Simulation summary

When a neutral I vacancy (site 2 of 2) in TlGeI3 (Cmcm) (30-atom cell, from the pure elements) is calculated with r2SCAN meta-GGA (remark: doubtful), the defect formation enthalpy ΔHf is 2.57 eV.
We ran HSE06 hybrid DFT on a sheet of BAs (P63/mmc) (2 layers) and found that its electron affinity (EA) is 4.66 eV.
When HfWV2O8 (#47) is calculated with r2SCAN+rVV10, the magnetization M is 0.28 μB per atom.
We ran PET-OMat-S (machine-learned potential) on the neutral point defect V(Si) in ordered Ge0.75Si0.25 (#186) (32-atom cell, Ge-rich) and found that its defect formation enthalpy ΔHf is 2.33 eV.
We ran DFT (PBEsol) on rutile germanium dioxide (100) (#136) (8.9 Å film) and found that its IP is 8.40 eV.
When Sc2AsPO8 (#119) is calculated with rSCAN (remark: doubtful: it includes the strain energy of another functional's geometry), the ΔHf is -2.79 eV per atom.
When Ta2NbTe6 (#12) is calculated with PET-MAD-S 1.6 (machine-learned potential), the ΔHf is -0.48 eV per atom.
We ran DFT (PBEsol) on the neutral point defect N(i) in ThGa (#62) (32-atom cell) and found that its density of states within about 0.4 eV of the Fermi energy is 0.821 states/eV per atom.
When sodium sulfate-V (001) (15.4 Å film) is calculated with SCAN, the electron affinity (EA) is 1.83 eV.
When the point defect P(As) in indium arsenide (1 in 16) is calculated with MACE-MPA-0 (machine-learned potential), the substitutional energy is 0.02 eV.
We ran RPBE on the (001) surface of YNbO4 (P2/c) (5.3 Å film) and found that its theoretical Eg is 4.13 eV. In the lab, bulk YNbO4 (monoclinic fergusonite, C2/c) shows a band gap of 4.55 eV (powder, UV-vis diffuse reflectance).
When the point defect Hf(Zr) (3-fold site) in ZrWN2 (#143) (1 in 9) is calculated with AM05 (remark: doubtful: it includes the strain energy of another functional's geometry), the substitutional energy is 0.07 eV.
We ran DFT-LDA on a 2D sheet of PbSnO2 (#99) (2 layers) (remark: doubtful) and found that its IP is 5.45 eV.
When a neutral Sr interstitial in SrMg2As2 (P-3m1) (under -3% of biaxial strain in the (0001) plane (on the ordered crystal's own axes), 30-atom cell, from the pure elements) is calculated with PET-OMat-S+D3(BJ) (machine-learned potential), the defect formation enthalpy ΔHf is 2.32 eV.
We ran DFT (PBE) on ordered Sn0.5Ge0.5Se0.5Te0.5 (11-20) (#160) (8.3 Å film) (remark: doubtful: it includes the strain energy of another functional's geometry) and found that its surface energy γ is 0.18 J m-2.
We ran PBEsol+D3(BJ) on a sheet of Bi3SbTe6 (Pm) (1 layer) and found that its IP is 5.27 eV.
When zinc-blende silicon carbide is calculated with PBE0@PBE, the theoretical Eg is 2.88 eV. Experiment gives it a band gap of 2.42 eV (3C, indirect, cryogenic temperature).
We ran r2SCAN+rVV10 on L1₂-ordered AgPt3 (111) (4.5 Å film) and found that its density of states within about 0.2 eV of the Fermi energy is 1.125 states/eV per atom.
When ordered Sn0.5Ge0.5Se (#26) is calculated with rev-vdW-DF2, the harmonic average of the effective mass of holes over crystal directions is 0.353 m_e.
When Nb substituting for Hf (site 1 of 3) in Hf3P2 (Pnma) (1 in 24) is calculated with DFT (PBEsol), the a-axis length is 10.06 Å, the cell parameter along the b axis is 3.560 Å, the cell parameter along the c axis is 9.715 Å, the mean dopant–neighbour distance over the 4 closest atoms is 2.640 Å and the lattice volume change on a per-atom basis is -0.491 %.
When a 2D sheet of ordered WSe1.5Te0.5 (#26) (2 layers) is calculated with PBE+D3(BJ), the average nearest-neighbor distance ⟨dNN⟩ is 2.568 Å, the out-of-plane distance between the outermost atoms is 10.17 Å and the mean interlayer d-spacing is 6.584 Å.
When the neutral point defect V(Zr) in monoclinic zirconia (24-atom cell, Zr-rich) is calculated with DFT (PBEsol), the defect formation enthalpy ΔHf is 16.72 eV.
When Cd2SnSSe2 (P3m1) is calculated with r2SCAN meta-GGA, the a-axis length is 4.057 Å and the cell parameter along the c axis is 9.874 Å.
When a 2D sheet of Si3H (#164) (2 layers) is calculated with DFT-LDA, the theoretical Eg is 0.78 eV.